First-principles data

According to PBEsol+U, Cs2MnBr6 (Fm-3m) has a largest single-site spin moment (m_max) of 3.685 μ_B.

According to mBEEF, rhombohedral Ca3NiMnO6 (#167) (remark: not the ground state) has a largest single-site spin moment (m_max) of 2.740 μ_B. As measured, it has an ordered moment of 2.2 μB (for Mn, neutron powder diffraction).

According to HSE, a two-dimensional (2D) nanosheet of trigonal InSnCrF6 (#143) (number of layers: 2) has a largest single-site spin moment (m_max) of 2.877 μ_B.

According to SOGGA, orthorhombic MgCd2CuO4 (#65) has a largest single-site spin moment (m_max) of 0.537 μ_B.

At the TM level, NiZnGeO4 (Cmcm) (remark: not the ground state) shows a largest single-site spin moment (m_max) of 1.663 μ_B.

According to vdW-DF, the monoclinic VInF3(110) surface (#12) (slab thickness = 11.1 Å) has a largest single-site spin moment (m_max) of 2.324 μ_B.

According to GGA-PBEsol, the cubic NaCrF6(001) surface (#225) (slab thickness = 4.1 Å) has a largest single-site spin moment (m_max) of 0.843 μ_B.

At the GGA-PBEsol level, the rhombohedral ScVO3(10-11) surface (#148) (slab thickness = 8.5 Å) shows a largest single-site spin moment (m_max) of 1.654 μ_B.

At the HSE level, the orthorhombic InNiO3(001) surface (#62) (slab thickness = 5.1 Å) shows a largest single-site spin moment (m_max) of 0.953 μ_B.

At the GGA-PBEsol level, the (010) surface of TiTaO4 (P21/c) (9.4 Å film) shows a largest single-site spin moment (m_max) of 0.000 μ_B.

At the r²SCAN level, a neutral H vacancy (V_H) in a sheet of YHBrI (simulation box of 36 atoms) (remark: doubtful: differences from other cells or methods may come from unequal k-meshes, smearings or other settings) shows a largest single-site spin moment (m_max) of 0.084 μ_B.

According to HSE, orthorhombic Mg2CrFeAl2O8 (#44) (remark: not the ground state) has a largest single-site spin moment (m_max) of 3.991 μ_B and an alloy formation enthalpy from the Imma parent compounds MgFeAlO4 and MgCrAlO4 of 2.113 meV atom⁻¹.

At the HSE level, the (110) surface of FeN4 (P-1) (3.6 Å film) shows a largest single-site spin moment (m_max) of 2.852 μ_B.

According to TM, Br incorporated on the S sublattice (Br_S) (site 1 of 2) in a sheet of ZrTiSnS6 (1 in every 24 substituted) has a largest single-site spin moment (m_max) of 0.129 μ_B.

At the HSE level, monoclinic Na2CrF4 (#14) shows a largest single-site spin moment (m_max) of 3.312 μ_B.

According to GGA-PBEsol, a neutral F vacancy (V_F) in trigonal LiSrCrF6 (#149) (simulation box of 27 atoms) (remark: doubtful: two programs disagree under PBEsol) has a largest single-site spin moment (m_max) of 3.463 μ_B.

At the r²SCAN level, trigonal Pu2O3 (#164) shows a largest single-site spin moment (m_max) of 4.328 μ_B. In experiments on it, the ordered moment is 0.6 μB (for Pu, below 19 K, by neutron diffraction, on a polycrystal).

At the r²SCAN+rVV10 level, Li2FeBr4 (Cmmm) shows a largest single-site spin moment (m_max) of 3.608 μ_B.

At the GGA-PBEsol level, a neutral Cu vacancy (V_Cu) (site 1 of 2) in monoclinic MgCu2P2O8 (#5) (simulation box of 52 atoms) shows a largest single-site spin moment (m_max) of 0.677 μ_B.

At the WC level, a (11-20) thin film of RbMgCrBr6 (approximately 10 Å thick, with Cl on the outermost Br sites) shows a largest single-site spin moment (m_max) of 2.880 μ_B.

At the DFT-LDA level, triclinic MgFePO5 (#1) shows a largest single-site spin moment (m_max) of 3.918 μ_B.

At the HISS level, alpha-Cu3V2O8 (P-1) shows a largest single-site spin moment (m_max) of 0.809 μ_B.

According to HISS, TiCr2Te5S (Cm) has a largest single-site spin moment (m_max) of 3.405 μ_B.

According to r²SCAN+rVV10, monoclinic Na2NiPbO4 (#10) has a largest single-site spin moment (m_max) of 1.675 μ_B.